First-principles data

| formula | symmetry | case | theory | remark | result | lab value |
|---|---|---|---|---|---|---|
| Nb2W3Mo4 | P-3m1, No. 164 | biaxially strained by -1% in the (0001) plane | r2SCAN+SOC | - | density of states within about 0.2 eV of the Fermi energy 0.416 states/eV per atom | - |
| Sn2Ge4SiC | Fmm2, No. 42 | uniaxial [001] strain of +2.4%, laterally clamped | GFN1-xTB (tight binding) | - | lowest Γ-point phonon frequency excluding acoustic modes (imaginary reported as negative) 50.02 cm⁻¹ | - |
| HfSc3Ta4Ga4 | I4mm, No. 107 | - | PBEsol | - | density of states within about 0.4 eV of the Fermi energy 0.761 states/eV per atom; highest Γ-point phonon frequency of the simulation cell 233.7 cm⁻¹ | - |
| Sr4Ir4CdInSi2 | I4mm | - | r2SCAN+rVV10 | - | density of states within about 0.4 eV of the Fermi energy 0.376 states/eV per atom | - |
| PtCuAl2 | I4/mmm | - | rVV10 | - | V/N 14.3 Å³/atom | - |
| ordered Al2Te0.5S2.5 | P1, No. 1 | - | r2SCAN+D3(BJ) | doubtful: it includes the strain energy of another functional's geometry | mixing enthalpy with respect to Cc Al2Te3 and Cc Al2S3 29.64 meV per atom | - |
| Ni3Sn | P63/mmc, No. 194 | under uniaxial strain of +1.2% in the [1-100] direction | MACE-MPA-0 (machine-learned potential) | - | strain energy 0.989 meV per atom; uniaxial stress (tension positive) 2.029 GPa | - |
| ordered Ta0.75Nb0.25Ru | Imm2, No. 44 | - | SCAN | doubtful: it includes the strain energy of another functional's geometry | mixing enthalpy with respect to Cmmm TaRu and Cmmm NbRu 0.030 meV per atom | - |
| NbNi | P4/mmm, No. 123 | - | vdW-DF3-opt2 | - | density of states within about 0.2 eV of the Fermi energy 0.934 states/eV per atom; Fermi-surface average of vF 4.334 10⁵ m/s | - |
| Cd2HgZn3S6 | P3m1, No. 156 | - | r²SCAN | - | enthalpy of formation -0.78 eV/atom | - |
| Cd6Te5Se | Cm, No. 8 | - | PBEsol | - | calculated Eg 0.47 eV | - |
| CdZn7Se2Te6 | Pmm2, No. 25 | +1.6% equibiaxial strain in (010), other strain components zero | r²SCAN | without LO-TO splitting | highest optical phonon frequency at Γ 199 cm⁻¹ | - |
| Co2Fe3 | C2/m | +1.2% biaxial strain in the (001) plane | N12 | - | calculated Eg 0.00 eV | - |
| Nb3VW2 | P3m1, No. 156 | - | HSE06 | - | V/N 16.3 Å³/atom | - |
| Ir2CuZn5 | I4/mmm, No. 139 | - | r²SCAN | - | enthalpy of formation -0.22 eV/atom | - |
| Cr2Mn3Al | P4/mmm | - | HSEsol | - | lowest Γ-point phonon frequency excluding acoustic modes (imaginary reported as negative) 150.7 cm⁻¹ | - |
| ordered Sn0.2Si0.3Ge0.5 | R3m, No. 160 | - | HSE06 | - | calculated Eg^dir 0.291 eV | - |
| skutterudite iridium triantimonide | - | biaxially strained by -0.8% in the (111) plane | PBEsol | - | V/N 24.7 Å³/atom | unstrained IrSb3 (Im-3): volume = 24.76 Å³/atom (diffraction) |
| 2H-TaS2 | P63/mmc | +3% biaxial strain in the (0001) plane | LDA | - | V/N 18.6 Å³/atom | unstrained TaS2 (P63/mmc): volume = 19.18 Å³/atom (diffraction) |
| GaAl3P2Bi2 | R3m, No. 160 | - | LDA | - | calculated Eg 0.00 eV | - |
| PtPdAgGa | P4mm, No. 99 | - | PBEsol | - | enthalpy of formation -0.43 eV/atom | - |
| BaPdH6 | R-3m, No. 166 | - | LDA (VWN) | - | calculated Eg^dir 2.295 eV | - |
| AgCd2GaSe4 | I-42m, No. 121 | - | PET-OMAD-S (machine-learned potential) | - | lowest Γ-point phonon frequency excluding acoustic modes (imaginary reported as negative) 38.12 cm⁻¹ | - |
| Li4SrP2 | R-3m, No. 166 | - | BEEF-vdW | - | V/N 17.7 Å³/atom | - |